Q: What does PET-MAD-S 1.6 (machine-learned potential) give for Si replacing Al (next to 1 As and 3 P) in Al3B2P4As (space group Cm, #8) (1 in 21)?
A: The substitution energy E_sub is 0.58 eV.

Q: What does HISS give for Cd2Zn2S3Se (space group R3m, #160)?
A: The theoretical largest gap near E_F is 2.634 eV and the theoretical E_LUMO − E_HOMO is 2.634 eV.

Q: What does SevenNet-0 (machine-learned potential) give for Sc3RhGaAl2SnGe (space group Pm)?
A: The heat of formation is -0.77 eV per atom.

Q: What does HSE12 give for β-TaNO (space group P2_1/c, #14)?
A: The theoretical minimum direct band gap is 3.733 eV.
As measured, TaNO (P21/c) has a smallest direct gap of 2.67 eV (powder, optical).

Q: What does hybrid DFT (HSE06) give for SiGe3O8 (space group P21212)?
A: The volumetric mass density is 3.348 g/cc, the average nearest-neighbor distance is 1.685 Å, the length of lattice vector a is 7.142 Å, the unit-cell parameter b is 7.192 Å, the lattice parameter c is 7.221 Å and the Si–neighbour distance averaged over the 4 closest atoms is 1.620 Å.

Task: estimate the r²SCAN+SOC result for a neutral Mg vacancy (site 1 of 3) in Mg9In4 (space group I4/m, #87) (39-atom cell).
Answer: density of states within about 0.4 eV of the Fermi energy 0.372 states/eV per atom

Q: What does mBEEF give for the (10-10) surface of Y3PdAl3Si2 (space group P-62m) (11.8 Å film)?
A: The work function Φ is 3.00 eV.

Task: estimate the DFT (r2SCAN) result for Ni replacing Pt (next to 5 Al and 7 Pt) in Pt5Al3 (space group Pbam, #55) (1 in 20).
Answer: density of states within about 0.4 eV of the Fermi energy 0.288 states/eV per atom

Task: estimate the MACE-MPA-0 (machine-learned potential) result for a neutral B vacancy in Mg2ZnBN3 (space group P6_3/mmc, #194) (42-atom cell, from the pure elements).
Answer: E_form 4.86 eV

Task: estimate the DFT-PBEsol result for a neutral Zn vacancy in Y8IrZn2 (space group P-1, #2) (33-atom cell, from the pure elements).
Answer: E_form 1.36 eV

Task: estimate the MS-PBEl result for a neutral Mo vacancy (5-fold site) in Ta3WMo2N4 (space group P4mm, #99) (40-atom cell, from the pure elements) (remark: doubtful: it includes the strain energy of another functional's geometry).
Answer: E_form 0.74 eV

Q: What does DFT (r2SCAN) give for Be replacing Sn in Sr2PbO4-type Cd2SnO4 (1 in 4)?
A: The substitution energy E_sub is 3.53 eV.

Task: estimate the MS-B86bl result for a neutral Al-on-Ru antisite in RuPtAl2 (space group P4/mmm) (32-atom cell, from the pure elements) (remark: doubtful: it includes the strain energy of another functional's geometry).
Answer: E_form 2.37 eV

Task: estimate the vdW-DF2 result for Bi replacing Zn in KZnB3O6 (space group P-1, #2) (1 in 4) (remark: doubtful: differences from other cells or methods may come from unequal k-meshes, smearings or other settings).
Answer: maximum atom-resolved spin moment 0.396 μ_B

Q: What does rVV10 give for TaMo3S7Se (space group P3m1)?
A: The density of states within about 0.4 eV of the Fermi energy is 0.206 states/eV per atom.

Q: What does DFT-PBEsol give for MoRu2Ni (space group Imm2, #44)?
A: The density of states within about 0.2 eV of the Fermi energy is 1.150 states/eV per atom, the average electron speed at the Fermi level is 3.364 10⁵ m/s, the Voigt–Reuss–Hill shear modulus is 127.0 GPa, the Young's modulus (Voigt–Reuss–Hill average) is 333.3 GPa, the polycrystalline Poisson's ratio ν (Hill average) is 0.312 and the polycrystalline longitudinal sound velocity is 6.422 km/s.